Calculated properties

Task: estimate the PET-OMAD-S (machine-learned potential) result for the neutral nitrogen interstitial in vanadium hydride (V2H) [I41/amd] (supercell of 24 atoms, under hydrogen-rich conditions).
Answer: formation energy -3.03 eV

Q: What does r2SCAN+SOC give for CaPd5 [P6/mmm]?
A: The density of states within about 0.4 eV of the Fermi level is 0.763 states/eV per atom.

Task: estimate the DFT (PBEsol) result for a neutral vacancy on the boron sublattice (site 2 of 2) in Al3GaB2N6 [Cm] (36-atom host supercell, chemical potentials taken from the elemental phases).
Answer: formation energy 7.04 eV

Q: What does DFT (PBEsol) give for the Zr-Ag-Cu compound Zr4AgCu [C2/m]?
A: The shortest distance between two atoms is 2.852 Å.

Q: What does DFT (PBEsol) give for ZrSiGe2O8 [P2/m]?
A: The formation energy is -2.38 eV/atom.

Task: estimate the DFT (PBE) result for the (11-20) face of Ag-In compound AgIn [P3m1] (film thickness 8.2 Å).
Answer: density of states within about 0.2 eV of the Fermi level 0.277 states/eV per atom

Q: What does DFT (PBE) give for Au2Cs2Br3Cl3(110) surface [Fmm2] (film thickness 16.1 Å) (remark: doubtful: the k-mesh, or the interpolation on it, may be too coarse)?
A: The electron affinity is 5.38 eV.

Task: estimate the DFT (PBEsol) result for C54 TiSi2(001) surface [Fddd] (film thickness 10.7 Å).
Answer: calculated band gap 0.00 eV
Experiment gives bulk TiSi2 (Fddd) a band gap of 0 eV (a metal, no gap).

Q: What does revPBE+D3 give for a thin (110)-oriented layer of Si2N2O (about 14 Å thick, with arsenic in place of the outermost nitrogen)?
A: The ionization energy is 5.40 eV.

Q: What does DFT (PBEsol) give for the (10-10) surface of wurtzite AlN [P63mc] (8.1 Å film)?
A: The electron affinity is 3.16 eV.
In the lab, AlN (P63mc) shows an electron affinity of 1.9 eV.

Task: estimate the DFT-LDA result for Al2Rb2As2O7 [Imm2] (remark: doubtful: it includes the strain energy of another functional's geometry).
Answer: formation energy -2.27 eV/atom

Task: estimate the DFT (PBEsol) result for hafnium on the niobium site (site 3 of 3) in tantalum niobium phosphide (TaNb3P4) [Pmm2] (doped at 1 in 12, biaxially strained by -1.2% in the (010) plane (tetragonal {100})) (remark: doubtful: the average over energy may be far from the value at the Fermi level itself, and can even change the other way).
Answer: density of states within about 0.4 eV of the Fermi level 0.334 states/eV per atom

Q: What does PBE+D3(BJ) give for SnSiO4(100) surface [Pmn21] (film thickness 4.5 Å) (remark: doubtful: it includes the strain energy of another functional's geometry)?
A: The surface energy is 1.78 J/m2.

Q: What does DFT (PBEsol) give for a thin (110)-oriented layer of Ni-Ag compound NiAg (about 8 Å thick, with lithium in place of the outermost silver)?
A: The work function is 3.42 eV.

Q: What does r2SCAN+rVV10 give for Nb substituting for Ta (site 3 of 3) in Ta3WMo3 [R3m] (under -2.25% of biaxial strain in the (0001) plane, 1 in 12) (remark: doubtful: it includes the strain energy of another functional's geometry)?
A: The substitution energy is 0.21 eV.

Q: What does DFT (PBE) give for AlNaSSe(11-20) surface [R3m] (film thickness 9.0 Å) (remark: doubtful: it includes the strain energy of another functional's geometry)?
A: The surface energy is 0.37 J/m2.

Task: estimate the SevenNet-0 (machine-learned potential) result for a neutral vacancy on the iron sublattice in Mn-Fe-Al compound MnFe2Al [R-3m] (32-atom host supercell, chemical potentials taken from the elemental phases).
Answer: formation energy 0.72 eV

Task: estimate the MACE-MPA-0 (machine-learned potential) result for a neutral Ni vacancy (next to 1 Hf, 4 Sn and 3 Zr) in HfZrNi2Sn2 [R3m] (24-atom cell, from the pure elements).
Answer: formation energy 1.87 eV

Task: estimate the HSE06@PBE result for Ga2SeS [P3m1].
Answer: calculated smallest direct gap 1.879 eV

Q: What does DFT (PBEsol) give for a neutral vacancy on the sulfur sublattice (4-fold site) in potassium iron sulfide (KFe2S3) [Cmcm] (24-atom host supercell, chemical potentials taken from the elemental phases) (remark: doubtful)?
A: The formation energy is 3.41 eV.

Task: estimate the DFT (PBEsol) result for the (10-10) surface of wurtzite CdS [P63mc] (7.2 Å film).
Answer: ionization energy 5.92 eV
Measurements on CdS (P63mc) find an ionisation energy of 7.21 eV.

Task: estimate the DFT (PBE) result for Na2SeO [P4/mmm].
Answer: volume 16.6 Å³/atom

Q: What does DFT (PBEsol) give for the (110) face of Ca-La-Cd compound CaLaCd2 [Fm-3m] (film thickness 5.4 Å)?
A: The density of states within about 0.2 eV of the Fermi level is 0.717 states/eV per atom.

Task: estimate the DFT (PBEsol) result for the (0001) face of W-Mo compound W4Mo [R-3m] (film thickness 9.1 Å).
Answer: density of states within about 0.2 eV of the Fermi level 0.714 states/eV per atom